Ni3In (#221), spins alternating (111) planes | TM | magnetic moment 0.00 μB per atom
Sr3Al2O6 (I4/mmm), +2.4% biaxial strain in the (100) plane | DFT-PBEsol | calculated E_g^dir 2.238 eV; vs expt.: unstrained Sr3Al2O6 (Pa-3): band gap 6.3 eV
Y6AsP4Bi (#12), +1.6% uniaxial strain along [001] | hybrid DFT (HSE06) | calculated bandgap 0.00 eV
Cr7Sn (#200) | TM | DOS near E_F (about ±0.2 eV) 0.964 states/eV per atom
ScCo2TaO6 (#146) | PET-OMat-S (machine-learned potential) | Voigt–Reuss–Hill shear modulus 69.60 GPa | Young's modulus (Voigt–Reuss–Hill average) 183.6 GPa | elastic stiffness constant C11 271.5 GPa | elastic stiffness constant C12 133.8 GPa | elastic stiffness constant C13 118.9 GPa | elastic stiffness constant C33 242.1 GPa
Cs2HI (#127), -0.5% biaxial strain in the (001) plane | PET-OMAD-S+D3(BJ) (machine-learned potential) (remark: without LO-TO splitting) | maximum zone-center phonon frequency (no LO-TO splitting) 664 cm^-1
TaCo4Cu (#216), +1.5% biaxial strain in the (001) plane | BEEF-vdW (remark: doubtful) | magnetic moment 0.49 μB per atom
CSe (#62), at 0.5 GPa | DFT (LDA) | lowest photon energy hν with α ≥ 10 μm⁻¹ 2.743 eV | reflectance at 589 nm 17.39 % | index of refraction n for 589 nm light 2.430 | Im(ñ) at 589 nm 0.000 | index of refraction n for 193 nm light 1.107 | Im(ñ) at 193 nm 0.229
Mg2ScWO6 (#146), R3 order with 12% unlike pairs | SOGGA (remark: doubtful: it includes the strain energy of another functional's geometry) | ΔH_f -2.49 eV atom⁻¹
CsCl-type CoFe, +1.6% uniaxial strain along [001] | rVV10 | mean atomic volume 11.7 Å^3/atom; vs expt.: unstrained CoFe (Pm-3m): volume 11.66 Å³/atom (diffraction)
S (#20) | TASK | electron effective mass m* 0.61 m_e
TlAu2PO4 (#121), on the lattice of KAu2PO4 | hybrid DFT (HSE06) | calculated E_g^dir 2.103 eV | median ħω of optical transitions 7.286 eV